Computed values

wurtzite BeO in P63mc by r²SCAN, for one domain at 0 K -> size of the longitudinal piezoelectric coefficient d along c 0.6 pC/N
tetragonal Ag1 Ba2 Cl2 O2 in #139 by r²SCAN -> product of λ and the phonons' mean square energy in r2SCAN 362 meV², logarithmic mean energy of the phonons that couple in r2SCAN 29.3 meV
orthorhombic Cs1 Hg1 Sc1 Se3 in #63 by r²SCAN+rVV10 -> density 5.86 g/cm³, energy above competing phases 40 meV/atom, cohesive energy 3.63 eV/atom
Zr2SnN in P63/mmc by r²SCAN -> phonon-limited resistivity at 300 K along the best direction in r2SCAN 15.73 μΩ cm
BeW2O7 in C2 by r²SCAN -> density 5.67 g/cm³, cohesive energy 6.32 eV/atom
ZrS in I41md by r²SCAN -> volume 17.9 Å³/atom; vs measured: ZrS (P4/nmm): volume = 19.88 Å³/atom (diffraction)
trigonal Ac1 Ga1 H1 Si1 in #156 by r²SCAN -> net magnetic moment 0.00 μB/atom
orthorhombic Ge1 Ni1 Pt2 in #69 by r²SCAN -> volume 13.9 Å³/atom
B2 RbH by HSE06 -> calculated least direct gap 4.27 eV, density 3.10 g/cm³, energy above competing phases 62 meV/atom; vs measured: RbH (Fm-3m): band gap = 4.91 eV (powder, optical transmission); RbH (rock salt, Fm-3m): density = 2.6 g/cm³ (direct determination)
monoclinic Cu1 P1 Se1 in #9 by r²SCAN -> net magnetic moment 0.00 μB/atom
hexagonal Cs1 F2 O2 Ta1 in #189 by r²SCAN -> electronic permittivity by r2SCAN 3.04
orthorhombic I1 Sb1 Se1 in #62 by a calculation of effective masses (r²SCAN on HSE06+D3's structure, without spin-orbit coupling) -> hole mass in the lightest direction 0.75 mₑ, hole mass in the heaviest direction 1.23 mₑ, holes' distance to the next band at their edge 0.09 eV, electrons' least distance to the next band, among the states near their edge 0.00 eV, holes' least distance to the next band, among the states near their edge 0.00 eV, mean mass of the heavier carrier in r2SCAN 0.94 mₑ
Sr6Si2NH in P4/m by r²SCAN -> density 3.65 g/cm³, energy above competing phases 47 meV/atom, cohesive energy 3.28 eV/atom
rhombohedral C2 Lu1 U1 in #166 by PBEsol, at 300 K with vibrations -> volume at 300 K with vibrations by PBEsol 14.79 Å³ per atom
tetragonal C1 N1 Ta1 Zr1 in #123 by r²SCAN -> density 10.62 g/cm³, cohesive energy 7.62 eV/atom, states at Fermi level 0.32 per eV per atom
YAg2Si2 in I4/mmm by r²SCAN -> calculated band gap 0.00 eV
Zn2F5 in Immm by r²SCAN+rVV10, for the best-conducting or the mean polarisation -> energy of the lowest plasmon for the best-conducting or the mean polarisation 2.32 eV
TlSe-type In0.5Ga0.5Te, compare: elements by PBEsol -> band gap in PBEsol 0.00 eV
orthorhombic Co1 Zr3 in #63 by r²SCAN -> spin polarisation of the current, negative for the minority spin 0.0 %, lowest plasma frequency of any direction 1.50 eV, highest plasma frequency of any direction 2.55 eV, resistivity times mean free path 24.3 10⁻¹⁶ Ω m², resistivity times mean free path, along the best axis 16.0 10⁻¹⁶ Ω m², resistivity times mean free path, along the worst axis 39.9 10⁻¹⁶ Ω m²
trigonal As2 Ge2 S2 Zn1 in #164 by HSE06 with spin-orbit coupling where it matters -> mean electron effective mass 0.30 m_e
tetragonal Ga3 In7 Sn1 in #107 by r²SCAN -> density 7.07 g/cm³, cohesive energy 2.53 eV/atom, states at Fermi level 0.43 per eV per atom
hexagonal Er1 Ir1 Sn1 in #189 by PBEsol, harmonic -> top of the phonon spectrum by PBEsol 200 cm⁻¹, most imaginary phonon (negative, or 0 if there is none) by PBEsol 0 cm⁻¹, lowest optical phonon at Γ (negative if imaginary) by PBEsol 84 cm⁻¹, mean frequency of Sn's vibrations by PBEsol 143 cm⁻¹, root-mean-square displacement of Sn along one axis at 298 K by PBEsol 0.073 Å, root-mean-square displacement of Sn along one axis at 0 K by PBEsol 0.0338 Å
monoclinic As1 Na1 O5 Ti1 in #9 by r²SCAN -> formation energy -2.32 eV/atom
trigonal Ba1 Ge1 H1 In1 in #156 by r²SCAN+rVV10 with independent particles and HSE06's gap, at long wavelengths -> long-wave birefringence by independent particles 0.688, long-wave refractive index by independent particles 3.75